Computed values

NiK2H4 [I4/mmm, No. 139]
functional: r2SCAN meta-GGA
density: 2.615 g cm⁻³
average nearest-neighbour interatomic distance: 1.956 Å
unit-cell edge length a: 3.762 Å
c lattice constant: 12.65 Å
average distance from the H site to its first coordination shell: 1.782 Å

Ga3BN2P2 [P3m1, No. 156]
functional: LDA+SOC
density of states within about 0.2 eV of the Fermi energy: 0.092 states/eV per atom

CrFrF6 [R-3m, No. 166], NM calculation
functional: DFT (PBEsol)
energy relative to the FM-initialized state: 224.1 meV per Cr atom

ordered Zr0.5Ti0.5Te2 [P2/m, No. 10]
functional: mBEEF
remark: doubtful: the average over energy may be far from the value at the Fermi level itself, and can even change the other way
density of states within about 0.2 eV of the Fermi energy: 0.300 states/eV per atom

WPtSe4 [R-3m, No. 166]
functional: r2SCAN+rVV10
formation energy from the elements: -0.33 eV atom⁻¹

Ta2Pd3Pt3 [Pmmm]
functional: SevenNet-0 (machine-learned potential)
B0: 236 GPa

C8H6I4 [P-1, No. 2], P = 3 GPa
functional: DFT-LDA
volume: 13.6 A^3/atom

TaMoCo3Cu [R3m]
functional: HSEsol
net magnetic moment μ: 1.30 Bohr magnetons per atom

niobium diselenide [P63/mmc, No. 194], +3% [1-100] uniaxial strain
functional: rev-vdW-DF2
volume: 21.7 A^3/atom
experiment: unstrained NbSe2 (P-6m2): volume 22.24 Å³/atom (diffraction)

sodium selenide [Pn-3m, No. 224]
functional: PET-OMAD-S (machine-learned potential)
Hill-averaged shear modulus GH: 10.09 GPa
VRH-averaged elastic modulus E: 23.52 GPa
elastic tensor component C11: 13.98 GPa
elastic tensor component C12: 10.61 GPa
elastic tensor component C44: 26.12 GPa
polycrystalline Poisson's ratio ν (Hill average): 0.166

Co8BC3 [C2/m, No. 12], spin-polarized, FM
functional: optB86b-vdW
theoretical electronic band gap: 0.00 eV

Ta3NaK2O9 [P-3m1, No. 164], (0001) in-plane biaxial strain of -0.8%
functional: MACE-MPA-0 (machine-learned potential)
volume: 12.8 A^3/atom

NbSn3N [Pm-3m, No. 221]
functional: DFT (PBEsol)
volume: 18.9 A^3/atom

Ti5S4Se6 [Cm], Cm order with 47% unlike pairs
functional: vdW-DF-C09
density of states within about 0.4 eV of the Fermi energy: 0.322 states/eV per atom

Pb3Ti5 [P63/mcm, No. 193]
functional: WC
theoretical electronic band gap: 0.00 eV

Mo5Ti2 [C2/m, No. 12]
functional: EAM (force field)
remark: without LO-TO splitting
ω_max(Γ): 292 cm^-1

Sn2Si5C6Ge [R3m]
functional: SG4
theoretical electronic band gap: 0.00 eV

C17H15NO4 [P1], at 1.5 GPa
functional: PET-OMat-S+D3(BJ) (machine-learned potential)
volume: 8.5 A^3/atom
experiment: C17H15NO4 (P1) at ambient pressure: volume 10.02 Å³/atom (293 K, diffraction)

ordered Si0.5Ge0.125Sn0.375 [P3m1, No. 156], (0001) in-plane biaxial strain of +1.6%
functional: N12
volume: 25.7 A^3/atom

TiFe2Si [Fm-3m]
functional: PBEsol+SOC
theoretical electronic band gap: 0.32 eV
experiment: TiFe2Si (full Heusler L2_1, Fm-3m): band gap 0.4 eV (film, 300 K, optical absorption)

SrCa2N2 [P-3m1]
functional: DFT (PBEsol)
hole conductivity effective mass (directional harmonic mean): 1.418 m0
Hill-averaged shear modulus GH: 30.52 GPa
VRH-averaged elastic modulus E: 79.81 GPa
elastic tensor component C11: 126.7 GPa
elastic tensor component C12: 53.53 GPa

Cr2MoNbN2 [P4mm, No. 99], (001) in-plane biaxial strain of -1.5%
functional: WC
theoretical electronic band gap: 0.00 eV

MgPdGa [I4mm]
functional: DFT (PBEsol)
lowest optical-branch frequency at the BZ center (negative for an imaginary mode): 142.7 cm^-1

magnesium iron hydride [Fm-3m, No. 225], [110]–[001] shear strain: +4.5%
functional: GW (G0W0@PBE)
theoretical minimum vertical band gap: 2.951 eV